When cubic CdS (space group F4̄3m) (+2% uniaxial strain along [001]) is calculated with DFT-PBEsol, the total energy per atom referenced to zero strain is 0.883 meV/atom and the applied uniaxial stress (σ > 0 for tension) is 0.591 GPa.
We ran DFT-PBEsol on LaAgSi (lanthanum silver silicide) (space group I4₁md) (+1.2% biaxial strain in the (001) plane) and found that its DOS near EF (about ±0.2 eV) is 0.821 states/eV per atom, its total energy per atom referenced to zero strain is 2.438 meV/atom and its mean in-plane normal stress in the tension-positive convention is 1.361 GPa.
We ran DFT-r2SCAN on intermetallic RuIrGa₂ (space group P4/mmm) and found that its cell volume per atom is 13.6 Å^3/atom.
When Sr₂H₃F (space group Pn3̄m) is calculated with DFT-r2SCAN, the D_calc is 3.307 g/cm3, the average nearest-neighbor distance is 2.524 Å, the lattice parameter along the a axis is 5.830 Å, the average distance d_avg from F to the 4 nearest atoms is 2.524 Å and the average distance d_avg from H to the 4 nearest atoms is 2.524 Å.
We ran DFT-r2SCAN on MgTaAu2 (space group Pmmm) and found that its vt (polycrystal) is 1.879 km/s and its elastic Debye temperature θD is 242.5 K.
In the lab, Ag (P63/mmc) shows a volume of 17.81 Å³/atom (diffraction). We ran mBEEF on 2H-Ag and found that its cell volume per atom is 17.5 Å^3/atom.
When LaInS₂ (lanthanum indium sulfide) (space group R3̄m) is calculated with MACE-MPA-0 (machine-learned potential), the lowest Γ-point phonon frequency excluding acoustic modes (imaginary reported as negative) is 33.82 cm⁻¹.
When W₄GaGeC₂ (space group P6̄m2) is calculated with rSCAN (remark: doubtful: it includes the strain energy of another functional's geometry), the heat of formation is 0.09 eV/atom.